formula, symmetry, system, functional, result, expt.
quartz-type germanium(IV) oxide, -, -, GGA-PBE, lowest zone-center optical phonon frequency (negative if imaginary) 111.5 1/cm; mean clamped-ion dielectric constant 3.125; mean long-wavelength refractive index 1.768; double refraction (ne − no) 0.031, "refractive index = 1.735 (quartz), size of the birefringence = 0.04 (hexagonal); GeO2 (P42/mnm): electronic permittivity = 4.1 (in the basal plane)"
MnPdPtNi, Pmmm, -, MACE-MPA-0 (machine-learned potential), lowest zone-center optical phonon frequency (negative if imaginary) 116.1 1/cm, -
ZnGeSn2P4, I-4, -, PET-MAD-S 1.6 (machine-learned potential), lowest zone-center optical phonon frequency (negative if imaginary) 50.00 1/cm, -
Ge1 Si4 Sn1, P3m1, "+1.5% strain along [1-100], no Poisson relaxation", DFT-LDA, lowest zone-center optical phonon frequency (negative if imaginary) 62.36 1/cm, -
Cu1 Ga1 S1 Se1, Cc, "(001) biaxial strain, ε = -0.75%", GGA-PBE, lowest zone-center optical phonon frequency (negative if imaginary) 70.68 1/cm, -
Zr2SiGe3N8, Cm, -, PET-OMAD-S (machine-learned potential), lowest zone-center optical phonon frequency (negative if imaginary) 88.59 1/cm, -
ordered Cd0.5Hg0.5Ac2Ge, R-3m, -, PET-OMat-S (machine-learned potential), lowest zone-center optical phonon frequency (negative if imaginary) 33.70 1/cm, -
TlGaSSe, R3m, -, GGA-PBE, lowest zone-center optical phonon frequency (negative if imaginary) 43.16 1/cm, -
hcp aluminium, -, -, GGA-PBE, lowest zone-center optical phonon frequency (negative if imaginary) 140.7 1/cm, -
Sr2CaMoO6, Fm-3m, on the lattice of Ba2CaMoO6, GGA-PBEsol, lowest zone-center optical phonon frequency (negative if imaginary) -170.5 1/cm; mean clamped-ion dielectric constant 4.745; mean long-wavelength refractive index 2.178; double refraction (ne − no) 0.000, -
Ge1 In1 Ni2, Fm-3m, -, GGA-PBEsol, lowest zone-center optical phonon frequency (negative if imaginary) 113.8 1/cm, -
ordered Ga0.5Al0.5As0.5Sb0.5, C2/m, -, PET-OMAD-S (machine-learned potential), lowest zone-center optical phonon frequency (negative if imaginary) -82.54 1/cm, -
anatase titanium(IV) oxide, I4_1/amd, under uniaxial strain of -0.75% in the [001] direction, rev-vdW-DF2, lowest zone-center optical phonon frequency (negative if imaginary) 122.5 1/cm, -
SiGe, Pmma, -2% biaxial strain in the (010) plane, GGA-PBEsol, lowest zone-center optical phonon frequency (negative if imaginary) 86.92 1/cm, -
SrPtAs, P63/mmc, -1.2% uniaxial strain along [1-100], GGA-PBE, lowest zone-center optical phonon frequency (negative if imaginary) 47.48 1/cm, -
AlN, Fm-3m, -1.6% biaxial strain in the (111) plane, PBE+D2, lowest zone-center optical phonon frequency (negative if imaginary) 495.1 1/cm, -